Calculated properties

Within r2SCAN+rVV10, rhombohedral Hf$_{4}$N$_{5}$Na (space group No. 166) is found to have a volume of 12.1 Å³ per atom.

monoclinic aluminium oxide (space group No. 6) was studied in r2SCAN, where its volume equals 9.9 Å³ per atom. In the lab, Al2O3 (R-3c) shows a volume of 8.49 Å³/atom (298 K, diffraction).

monoclinic As$_{2}$Ba (space group No. 14) was studied in HSE06, where its calculated least direct gap equals 1.03 eV.

CuReO4 (space group P-43m) was studied in r2SCAN+U+rVV10, where its volume equals 13.3 Å³ per atom.

Within PBEsol, the (001) surface plane of monoclinic Hf$_{2}$KN$_{4}$Ti (space group No. 6) is found to have a surface energy of 0.48 J/m².

LaWO4Cl (space group P21/c) was studied in r2SCAN, where its bulk modulus equals 21 GPa.

A neutral In vacancy in Na4CaPbIn2SeS7 (space group Pm) (In-rich) was studied in r2SCAN, where its defect formation energy equals 3.77 eV.

orthorhombic CoSiTa (space group No. 62) was studied in r2SCAN, where its mean energy of a set of vacancies equals 2.76 eV.

Within r2SCAN, the (321) surface plane of tetragonal Ge$_{3}$HfZr$_{4}$ (space group No. 140) is found to have a surface energy of 1.90 J/m².

Within r2SCAN, hexagonal CaS$_{2}$Zn (space group No. 186) is found to have an energy of formation of -1.55 eV per atom.

tetragonal N$_{4}$TaTi$_{4}$ (space group No. 87) was studied in r2SCAN, where its calculated band gap equals 0.00 eV.

Within r2SCAN, trigonal CsSe$_{6}$Zr$_{3}$ (space group No. 162) is found to have an energy of formation of -1.66 eV per atom.

orthorhombic CdO$_{6}$Pt$_{3}$ (space group No. 65) was studied in r2SCAN, where its calculated least direct gap equals 0.43 eV.

The (111) surface plane of cubic LuRu$_{4}$Sc$_{2}$W (space group No. 227) was studied in r2SCAN, where its surface energy equals 2.32 J/m².

Within r2SCAN, Ta3Ir4Ga (space group P2/m) is found to have a bulk modulus of 273 GPa.

cubic thorium diphosphate (space group No. 205) was studied in r2SCAN, where its electron self-trapping energy equals 1.72 eV, its depth of the self-trapped electron's level equals 2.98 eV and its depth of the level of an electron self-trapped on Th equals 2.98 eV.